First-principles data

Formula & Space group & Case & measured & Method & Remark & Result \\
\hline
CdHgC$_{4}$N$_{4}$Se$_{2}$S$_{2}$ & C2, #5 & - & - & PBEsol & doubtful & reciprocal of the direction-averaged inverse hole effective mass 2.647 m_e \\
Na2H4O2BrI & Pmm2 & - & - & r²SCAN+D3(BJ)-ATM & - & E$_{f}$ -1.4 eV per atom \\
K$_{4}$InI$_{3}$Br$_{2}$ & C2/m, #12 & - & - & r²SCAN & - & computed band gap 3.0 eV \\
Ti$_{2}$NbSi$_{2}$ & P4/mbm, #127 & - & - & HSE12 & - & computed band gap 0.0 eV \\
Au6LiAg & Cmmm & +1.5% uniaxial strain along [010] & - & HSE03+SOC & - & electronic density of states near the Fermi level (within about 0.2 eV) 0.230 states/eV per atom \\
FrOsF$_{6}$ & R$\bar{3}$, #148 & - & - & SCAN+rVV10 & - & cell volume per atom 17 Å³/atom \\
InAsO4 & I-4 & - & - & LDA & - & computed minimum direct band gap 3.162 eV \\
CaAgP & P6$_{3}$/mmc, #194 & - & - & HSE06 & - & computed minimum direct band gap 0.844 eV \\
Al$_{4}$P$_{2}$AsSb & I$\bar{4}$, #82 & - & - & GFN1-xTB (tight binding) & - & shear modulus (VRH average) 31.30 GPa; Young's modulus (Voigt–Reuss–Hill average) 81.91 GPa; elastic stiffness constant C$_{11}$ 97.98 GPa; elastic stiffness constant C$_{12}$ 57.16 GPa; elastic stiffness constant C$_{13}$ 58.49 GPa; elastic stiffness constant C$_{33}$ 96.52 GPa \\
MgB2S4 & I4/m & - & - & LDA & - & cell volume per atom 16 Å³/atom \\
TiNbGaAl & Pmmm, #47 & -1% biaxial strain in the (100) plane & - & PET-OMat-S (machine-learned potential) & - & cell volume per atom 16 Å³/atom \\
Y6Sb3TeSe2 & C2/m & - & - & OFR2 & - & cell volume per atom 27 Å³/atom \\
Sr$_{3}$Se$_{2}$Te & P$\bar{3}$m1, #164 & - & - & PBEsol & - & crystallographic density D$_{x}$ 4.761 g/cm^3; mean nearest-neighbour distance 3.149 Å; a-axis length 4.479 Å; c 11.01 Å; mean Sr-site bond distance (CN = 6) 3.172 Å \\
HfZr3In2 & P-3m1 & - & - & PET-OMAD-S (machine-learned potential) & - & K$_{0}$ 102 GPa \\
MgSn & P$\bar{6}$m2, #187 & on the lattice of InSn & - & PBEsol & - & electronic density of states near the Fermi level (within about 0.2 eV) 0.489 states/eV per atom; Drude plasma energy ħω_p averaged over directions 9.402 eV; ω$_{p}$ (basal plane) 9.268 eV; free-carrier plasma energy in the c direction 9.665 eV; orientation-averaged ρλ product 7.695 10⁻¹⁶ Ω m²; basal-plane resistivity scaling figure of merit (ρ$_{0λ}$) 8.099 10⁻¹⁶ Ω m² \\
MgNi2AuN & P4/mmm & - & - & LDA (VWN) & - & electronic density of states near the Fermi level (within about 0.2 eV) 0.732 states/eV per atom \\
RbYIn$_{2}$I$_{6}$ & R3, #146 & - & - & PBEsol & - & computed minimum direct band gap 2.166 eV \\
CdTe & - & +2% biaxial strain in the (110) plane & unstrained CdTe (F-43m): volume 34.01 Å³/atom (diffraction) & PBEsol & - & cell volume per atom 35 Å³/atom \\
CaRhAl$_{5}$ & P4/mmm, #123 & - & - & r²SCAN & - & phonon contribution to the basal-plane electrical resistivity at room temperature 14.02 μΩ·cm; phonon contribution to the c-axis resistivity at room temperature 22.85 μΩ·cm; electron-phonon coupling constant λ 0.348; 300 K electron mean free path 10.77 nm \\
Mg$_{2}$LaSi$_{2}$ & P4/mmm, #123 & - & - & LDA & - & cell volume per atom 21 Å³/atom \\
HgCdSSe & R3m & - & - & PET-MAD-S 1.6 (machine-learned potential) & - & K$_{0}$ 51 GPa \\
ScZrCu$_{4}$Ga$_{2}$ & P$\bar{6}$m2, #187 & - & - & HSE06 & - & computed band gap 0.0 eV \\
Ba2LaTaSe6 & R-3 & - & - & PBEsol & - & softest optical mode frequency at q = 0 (negative if unstable) 25.44 cm-1 \\
Zn$_{2}$CdAl$_{2}$ & I4/mmm, #139 & - & - & vdW-DF-cx & - & electronic density of states near the Fermi level (within about 0.2 eV) 0.362 states/eV per atom \\